First-principles data

According to PBEsol, EuPd5 (space group P6/mmm) (remark: doubtful: the average over energy may be far from the value at the Fermi level itself, and can even change the other way) has a density of states within about 0.2 eV of the Fermi level of 2.664 states/eV per atom.
According to r2SCAN, intermetallic Pt5Zn3 (space group Pbam) (fixed Pt5Al3 cell) has a bulk modulus of 211 GPa.
At the r2SCAN level, cubic WC shows a density of 15.57 g/cm³, a mean distance to the nearest neighbour of 2.186 Å, a lattice constant a of 4.371 Å and a shortest distance from W to another atom of 2.186 Å. As measured, it has a = 4.22 Å (cubic, powder, X-ray diffraction). As measured, WC (hexagonal, P-6m2) has a density of 15630 kg/m³.
According to MACE-MPA-0 (machine-learned potential), Y2Si2O7 (space group P21/m) (under biaxial strain of -1% in the (010) plane) has a volume of 13.2 Å³ per atom. In experiments on unstrained Y2Si2O7 (P21/m), the volume is 12.79 Å³/atom (diffraction).
At the HSE06 level, Pb2AlTaO6 (space group P4/mmm) shows a theoretical smallest direct gap of 2.500 eV and a median energy of the optical transitions of 7.344 eV.
According to rSCAN, the barium lanthanum iron oxide BaLa2FeO6 (space group R-3) has a net moment of 0.20 μB per atom.
At the rev-vdW-DF2 level, MoPt2Se5Te (space group Cm) (+1.5% uniaxial strain parallel to [010]) shows a volume of 23.1 Å³ per atom.
At the optB88-vdW level, the iridium lithium magnesium germanide Ir8Li3MgGe4 (space group I4/mmm) (remark: doubtful: it includes the strain energy of another functional's geometry) shows an energy of formation of -0.18 eV per atom.